Calculated properties

We ran mBEEF on tetragonal BeZnGe2As4 (space group I-4, tetragonal) and found that its computed smallest direct gap is 1.209 eV.

When orthorhombic magnesium sulfate (space group Cmcm, orthorhombic) is calculated with DFT-HSE06, the computed smallest direct gap is 7.965 eV.

When rhombohedral barium bismuthate (+2.25% isotropic strain within the (11-20) plane) is calculated with DFT-HSE06 (remark: doubtful: the cells may differ in a second way, such as a distortion that only some of them made, so their differences needn't come from the stated change), the computed smallest direct gap is 2.025 eV and the energy relative to the unstrained cell is 5.926 meV/atom.

When rhombohedral Pb2CdSnTe4 (space group R3m, rhombohedral) is calculated with HISS, the computed smallest direct gap is 1.239 eV and the hole mass (harmonic mean over directions) is 0.444 m_e.

When cubic LiIn2AlCl6 (space group Fm-3m, cubic) is calculated with DFT (LDA), the computed smallest direct gap is 2.967 eV.

We ran GLLB-SC on monoclinic Be2Cd2SeS3 (space group Pm, monoclinic) and found that its computed smallest direct gap is 3.438 eV.

When rhombohedral CdGaSbS (space group R3m, rhombohedral) is calculated with DFT-HSE06, the computed smallest direct gap is 0.934 eV.

We ran RS-DDH on orthorhombic ordered RbCl0.2I0.8 (space group Immm, orthorhombic) and found that its computed smallest direct gap is 6.375 eV.

When Si2STe3 (space group Cm) is calculated with DFT-r2SCAN, the computed smallest direct gap is 1.052 eV.

We ran B3LYP on orthorhombic barium peroxide (space group Cmcm, orthorhombic) and found that its computed smallest direct gap is 4.647 eV.

When rhombohedral InBPSb (space group R3m, rhombohedral) (uniaxial strain ∥ [0001]: -1.5%) is calculated with DFT-HSE06, the computed smallest direct gap is 1.214 eV.

We ran DFT (LDA) on tetragonal Al5P2AsSb2 (space group I-4m2, tetragonal) and found that its computed smallest direct gap is 0.691 eV.

When trigonal HfTi2SiC4 (space group P3m1, trigonal) is calculated with optB88-vdW, the computed smallest direct gap is 0.973 eV.

When rhombohedral Mg2Zn2S3Te (space group R3m, rhombohedral) (+0.75% isotropic strain within the (0001) plane) is calculated with r2SCAN+rVV10, the computed smallest direct gap is 0.778 eV.

When tetragonal Mg2CdZnO4 (space group P-4m2, tetragonal) (uniaxial strain ∥ [001]: -1%) is calculated with M06-SX, the computed smallest direct gap is 3.198 eV.

We ran r2SCAN0 on rhombohedral KLi2P (space group R-3m, rhombohedral) and found that its computed smallest direct gap is 2.207 eV.

When cubic Mg2HfO4 (space group Fd-3m, cubic) is calculated with DFT-HSE06, the computed smallest direct gap is 6.282 eV.

When triclinic Au2SbAsS4 (space group P1, triclinic) (-2% isotropic strain within the (010) plane) is calculated with DFT-HSE06, the computed smallest direct gap is 2.281 eV.

As measured, GaAl2N3 (alloy, P63mc) has a band gap of 4.87 eV (film, optical transmittance and reflectance). We ran DFT-HSE06 on trigonal GaAl2N3 (space group P-3m1, trigonal) (at p = 4 GPa) and found that its computed smallest direct gap is 5.708 eV.

We ran DFT-HSE06 on LiRhS2 (space group P-3m1) (+4.5% shear strain between [0001] and [1-100]) and found that its computed smallest direct gap is 2.194 eV.

When rhombohedral ordered In0.4Al0.6Sb (space group R3m, rhombohedral) is calculated with GW (G₀W₀@r2SCAN), the computed smallest direct gap is 1.415 eV.

When cubic FrCsAgGaCl6 (space group F-43m, cubic) (lattice parameters set to FrCsAgInCl6 values) is calculated with DFT-PBEsol, the computed smallest direct gap is 0.869 eV.

When cubic NaPbIrH6 (space group F-43m, cubic) is calculated with r2SCAN+rVV10, the computed smallest direct gap is 2.222 eV.

We ran DFT-HSE06 on AlPS3Se (space group P1) and found that its computed smallest direct gap is 3.235 eV.

We ran DFT-HSE06 on rhombohedral RbGaC2O6 (space group R-3, rhombohedral) and found that its computed smallest direct gap is 6.470 eV, its shear modulus (Hill average) is 30.74 GPa, its Young's modulus (Hill average) is 78.87 GPa, its elastic constant C11 is 156.1 GPa, its elastic constant C12 is 39.17 GPa and its elastic constant C13 is 34.95 GPa.

We ran ωB97X on orthorhombic ordered Sr0.5Ca0.5Br2 (space group Cmmm, orthorhombic) and found that its computed smallest direct gap is 9.948 eV.

We ran HSE06@PBE on PbSb2O6-type CaSb2O6 (space group P-31m) (-4.5% biaxial strain in the (0001) plane, other dimensions held) and found that its computed smallest direct gap is 5.833 eV.

When cubic lithium zinc antimonide is calculated with DFT-HSE06, the computed smallest direct gap is 1.558 eV.

When monoclinic Na2PbGeSe4 (space group Cm, monoclinic) (+1.5% isotropic strain within the (010) plane) is calculated with LC-ωPBE, the computed smallest direct gap is 6.819 eV.

When Bi2O2S (space group P-3m1) (+1% biaxial strain in the (0001) plane) is calculated with AM05, the computed smallest direct gap is 1.967 eV.

We ran DFT-HSE06 on monoclinic ordered Mo0.75W0.25O3 (space group Cm, monoclinic) (at p = 2 GPa) and found that its computed smallest direct gap is 2.357 eV.

When triclinic In4AlGaP4Sb2 (space group P1, triclinic) (lattice parameters set to In4AlGaAs4Sb2 values) is calculated with M06-SX, the computed smallest direct gap is 0.493 eV.